Calculated properties

| crystal | symmetry | case | experiment | functional | cell volume per atom [Å³ per atom] |
|---|---|---|---|---|---|
| L12 Ni₃Mn | - | +1% [110] uniaxial strain | unstrained Ni3Mn (Pm-3m): volume = 11.60 Å³/atom (diffraction) | r2SCAN | 11.2 |
| Ag₄RuTi₃ | P4/mmm | - | - | MACE-MPA-0 (machine-learned potential) | 16.7 |
| AuCu₂Ir₆Ta₃ | Immm | - | - | HSE06 | 14.8 |
| MgZr3P | Pm-3m | - | - | r2SCAN | 23.7 |
| AlB2As3 | Imm2 | - | - | PBEsol+D3(BJ) | 16.0 |
| Cs2TiF6 | Fm-3m | - | Cs2TiF6 (P-3m1): volume = 18.59 Å³/atom (295 K, diffraction) | PET-MAD-S 1.6 (machine-learned potential) | 20.1 |
| SnLi₂STe₂ | P3m1 | - | - | rev-vdW-DF2 | 24.3 |
| Cu₃O | P-31m | - | - | vdW-DF-C09 | 10.7 |
| MoBa₃O₆ | C2/m | biaxially strained by +1.5% in the (001) plane | - | HISS+SOC | 16.8 |
| TiSi₂C₃ | P3m1 | -3% [0001] uniaxial strain | - | TM | 11.0 |
| In₂Al₄P₅Bi | P3m1 | - | - | r2SCAN | 23.9 |
| SnRbTe₂F | P2₁/m | - | - | PBEsol | 30.1 |
| Cu₂RuW | I4/mmm | - | - | SOGGA | 12.9 |
| C₃FN | P2₁/m | - | - | r2SCAN+D4+SOC | 15.1 |
| Mg₃SSe₂ | Immm | - | - | PBEsol | 19.3 |
| AlMg | Pmmm | - | - | PET-MAD-S 1.6 (machine-learned potential) | 18.8 |